DFT results

## NiCoFe2B4 in Amm2, no. 38, +1% (010) biaxial strain, out-of-plane dimension fixed
r2SCAN meta-GGA results
calculated E_gap: 0.00 eV

## BiTl2FeO6 in P1, spins parallel
HISS results
calculated E_gap: 1.92 eV

## Au2RbPSe4 in I222, no. 23, +2.25% (001) biaxial strain, out-of-plane dimension fixed
GGA-PBEsol results
calculated smallest direct gap: 0.949 eV

## Mg5ZnSe5Te in P3
r2SCAN meta-GGA results
harmonic average of the effective mass of holes over crystal directions: 0.575 m_e

## YbNaO2 in R-3m, no. 166
mBJ results
remark: 4f levels left out
calculated smallest direct gap: 6.996 eV
expt.: band gap 4.5 eV (optical absorption)

## Rb3SbSeTe3 in R3m
r2SCAN meta-GGA results
volume: 42.1 Å³/atom

## Cr3V3Sb2 in R32, no. 155, P = 5 GPa
rSCAN results
near-Fermi-level density of states (DOS, window half-width ≈ 0.2 eV): 0.750 states/eV per atom

## Fe2TeSeS2 in Pm, no. 6, (100) plane strained biaxially by +3%
GGA-PBEsol results
strain-induced change in total energy: 22.32 meV/atom
average of the two in-plane principal stresses (tension taken as positive): 7.464 GPa